First-principles data

* Rb$_{2}$LiVO$_{4}$ (Cmc2$_{1}$, orthorhombic), neutral vacant rubidium site (7-fold site), 32-atom supercell: DFT (r2SCAN) calculated maximum bandgap in the neighbourhood of the Fermi energy 4.246 eV, calculated HOMO-LUMO gap 0.000 eV [lab value: undoped Rb2LiVO4 (orthorhombic Cmc21): band gap = 3.8 eV (powder, UV-vis-NIR diffuse reflectance)]
* La6Co2Pd (P-31m): HSE12s electronic density of states near the Fermi level (within about 0.2 eV) 0.810 states/eV per atom
* orthorhombic BeSiN2 (Pna21), Ti substituting for Si, 1 in 8: PET-OMat-S (machine-learned potential) substitution energy E$_{sub}$ 0.69 eV
* NiPt3TiSi3 (Cmm2): hybrid DFT (HSE06) electronic density of states near the Fermi level (within about 0.4 eV) 0.350 states/eV per atom
* iridium monoboride (Cmcm, orthorhombic), manganese incorporated on the iridium sublattice, substitution level 1/16: r2SCAN+rVV10 electronic density of states near the Fermi level (within about 0.4 eV) 0.147 states/eV per atom
* FrCrN$_{2}$ (Fd-3m, cubic), neutral chromium self-interstitial, 32-atom supercell: rVV10 electronic density of states near the Fermi level (within about 0.4 eV) 0.455 states/eV per atom, spin polarisation near the Fermi level -1.32 %, net μ$_{spin}$ per cell 2.756 μ_B, highest spin moment of any atom 2.891 μ_B
* Y$_{4}$SnC$_{2}$Bi (P-6m2, hexagonal), (11-20) face, 5.4-Å-thick slab: hybrid DFT (HSE06) electronic density of states near the Fermi level (within about 0.2 eV) 0.377 states/eV per atom
* ZrNiInSe$_{3}$ (Cmcm, orthorhombic), cobalt incorporated on the nickel sublattice, substitution level 1/6: DFT (r2SCAN) (remark: doubtful: the cells may differ in a second way, such as a distortion that only some of them made, so their differences needn't come from the stated change) electronic density of states near the Fermi level (within about 0.4 eV) 0.349 states/eV per atom
* Pd2AuAgSn4 (P2/m), neutral Pd vacancy (next to 2 Ag and 6 Sn), 32-atom cell: hybrid DFT (HSE06) electronic density of states near the Fermi level (within about 0.4 eV) 0.323 states/eV per atom
* Cd$_{5}$STe$_{2}$Se$_{2}$ (C2/m, monoclinic): MACE-MPA-0 (machine-learned potential) formation energy -0.40 eV/atom
* SrMo6Se8 (R-3), Cl substituting for Se (3-fold site), 1 in 16: DFT-LDA electronic density of states near the Fermi level (within about 0.4 eV) 0.379 states/eV per atom
* β-indium monoselenide, copper incorporated on the indium sublattice, substitution level 1/16: GW (G0W0@r2SCAN) (remark: doubtful) calculated maximum bandgap in the neighbourhood of the Fermi energy 0.514 eV, calculated HOMO-LUMO gap 0.514 eV [lab value: undoped InSe (P63/mmc): band gap = 1.28 eV]
* Y4AgZn (P4/mmm), (110) surface, 10.0 Å film: DFT (r2SCAN) surface energy per unit area 0.99 J/m2
* Cd2Hg2S3Se (Pm): hybrid DFT (HSE06) calculated E$_{gap}$ 0.93 eV
* Ag$_{3}$BiTe$_{4}$ (C2/m, monoclinic): r2SCAN+SOC electronic density of states near the Fermi level (within about 0.4 eV) 0.413 states/eV per atom
* MnPt5Ni6 (Cmmm), (010) surface, 16.8 Å film: DFT (PBEsol) surface energy per unit area 2.31 J/m2
* Mn$_{3}$Sb, (111)-oriented slab, about 9 Å thick, with iron in place of the outermost manganese: DFT (r2SCAN) E$_{vac}$ − E$_{F}$ 4.42 eV
* Nb2WSe2S4 (Cm): GFN1-xTB (tight binding) electronic density of states near the Fermi level (within about 0.4 eV) 0.670 states/eV per atom
* silver indium telluride (Pna2$_{1}$, orthorhombic), (010) face, 4.5-Å-thick slab: DFT-LDA EA 3.83 eV
* Mg5AgZn2 (I4/mcm): r2SCAN+SOC (remark: doubtful: it includes the strain energy of another functional's geometry) formation energy -0.08 eV/atom
* Cs2LiSb (Cmcm), (010) surface, 21.8 Å film: DFT (PBEsol) EA 2.29 eV
* SrCa$_{2}$Cr$_{3}$Ni$_{3}$P$_{6}$ (F222, orthorhombic): MACE-MPA-0 (machine-learned potential) Voigt–Reuss–Hill shear modulus 28.67 GPa, isotropic Young's modulus in the Voigt–Reuss–Hill (VRH) scheme 74.64 GPa, frequency of the highest optical mode at Γ in the computed cell 298.0 cm^-1, enthalpy of mixing ΔH$_{mix}$ from the I-4m2 end members SrCrNiP$_{2}$ and CaCrNiP$_{2}$ 10.22 meV per atom, ν$_{VRH}$ 0.302, longitudinal wave speed c$_{L}$ in a polycrystal 4.698 km s⁻¹
* ZrCuGe (P4/nmm, tetragonal): hybrid DFT (HSE06) (remark: doubtful: it includes the strain energy of another functional's geometry) formation energy -0.68 eV/atom
* TaRhP (Pnma, orthorhombic), (001) face, 14.3-Å-thick slab: DFT (r2SCAN) E$_{vac}$ − E$_{F}$ 4.38 eV